Simulation summary

Formula, Space group, System, Functional, Remark, Result, lab value
L12 AuCu₃, #221, -, PET-OMAD-S (machine-learned potential), -, bulk elastic modulus 151 GPa, bulk modulus 152 GPa
monoclinic B4 Fe3 Mn1, #6, -, revPBE, -, total magnetic moment per atom 0.70 Bohr magnetons per atom, -
wurtzite beryllium selenide, -, -, GGA-PBE, -, calculated band gap E_g 3.31 eV, "BeSe (adamantine, F-43m): band gap 4.3 eV (300 K)"
Mn6GeSi, P4/mmm, -, DFT-LDA, not the ground state, average DOS within approximately ±0.2 eV of the Fermi level 1.201 states/eV per atom; spin polarisation near the Fermi level 60.13 %; largest atomic spin magnetic moment 1.752 μ_B, -
Co2Cu, I4/mmm, -, MACE-MPA-0 (machine-learned potential), -, bulk elastic modulus 167 GPa, -
Y2ScInN4, P2/m, -0.8% biaxial strain in the (001) plane, GGA-PBEsol, doubtful, mean clamped-ion dielectric constant 10.16; directionally averaged long-wavelength refractive index 3.188, -
trigonal gallium sesquioxide, #164, -, CHGNet 0.3.0 (machine-learned potential), doubtful: it relaxed to a cell whose proportions differ from the given one's by over 8%, bulk elastic modulus 44 GPa, "Ga2O3 (β, C2/m): bulk modulus 202 GPa"
trigonal Al1 As1 In5 P5, #156, -, GGA-PBEsol, -, conduction-band effective mass 0.05 m_0, -
rhombohedral graphite (C), R-3m, -, DFT-LDA, -, lowest zone-centre optic mode frequency (negative when imaginary) 880.1 cm⁻¹, -
monoclinic ordered Ge₂.₅Si₀.₅N₄, #6, -1% [010] uniaxial strain, HSE06@PBE, -, calculated direct band gap 4.028 eV, -
hexagonal Co6 Mo1 Nb1, #187, -, PET-OMat-S (machine-learned potential), -, elastic stiffness coefficient c44 102.3 GPa, -
rhombohedral B1 Ge2 Ta1, #160, -, GGA-PBEsol, -, average DOS within approximately ±0.2 eV of the Fermi level 0.299 states/eV per atom; avg. Fermi velocity v_F 7.388 10⁵ m/s, -
monoclinic Al8 C3 Sn3, #12, -, r²SCAN, doubtful: it includes the strain energy of another functional's geometry, ΔH_f 0.21 eV/atom, -
monoclinic In1 O3 Sc1, #12, under 5 GPa, GGA-PBEsol, -, lowest zone-centre optic mode frequency (negative when imaginary) 57.22 cm⁻¹; mean clamped-ion dielectric constant 4.584; directionally averaged long-wavelength refractive index 2.141, -
trigonal C4 V3 Zr3, #156, -, GGA-PBEsol, -, total magnetic moment per atom 0.20 Bohr magnetons per atom, -
tetragonal Ba2 O6 Sn1 Ti1, #123, -, HSE, -, calculated direct band gap 4.477 eV, -
trigonal Mg1 O3 Zn2, #156, -, PBEsol+D3, doubtful: it includes the strain energy of another functional's geometry, ΔH_f -1.87 eV/atom, -
Mg2CuGeO4, Cm, -, rev-vdW-DF2, -, V/N 10.4 Å³ per atom, -
monoclinic Co7 Ge7 Pt1 Si1, #8, -, GGA-PBEsol, -, ΔH_f -0.35 eV/atom, -
triclinic Al1 In3 N6 Sc2, #1, -, GGA-PBE, -, V/N 14.5 Å³ per atom, -
2H-carborundum, #186, biaxially strained by +0.75% in the (0001) plane, GW (G₀W₀@PBE), -, calculated direct band gap 4.853 eV, "unstrained SiC (3C, F-43m): smallest direct gap 6.0 eV (298 K)"
hexagonal Al1 C2 Ta3, #194, -1% [0001] uniaxial strain, r²SCAN, -, V/N 13.2 Å³ per atom, "unstrained Al1 C2 Ta3 (P63/mmc): volume 13.32 Å³/atom (293 K, diffraction)"
rhombohedral ordered In₀.₂Ga₀.₈N, #160, -, GGA-PBEsol, -, ΔH_f -0.45 eV/atom, -
rhombohedral Cd3 Se1 Te3 Zn1, #160, -, AM05, -, directionally averaged hole effective mass (harmonic mean) 0.177 m_0, -